{"formula": "V3PdCu3Mg", "sg": "P4mm", "xc": "PBEsol", "remark": "doubtful: the average over energy may be far from the value at the Fermi level itself, and can even change the other way", "N(E) within ~0.2 eV of EF [states/eV per atom]": 0.606}
{"formula": "SrPb3S2Se2", "sg": "R-3m", "xc": "WC", "calculated band gap Eg [eV]": 0.68}
{"formula": "InAlGe", "sg": "P63/mmc", "case": "P = 8 GPa", "xc": "PBEsol", "volume per atom [Å^3/atom]": 18.3}
{"formula": "L10 PdHg", "xc": "r2SCAN", "volume per atom [Å^3/atom]": 17.7, "experiment": "volume 16.95 Å³/atom (diffraction)"}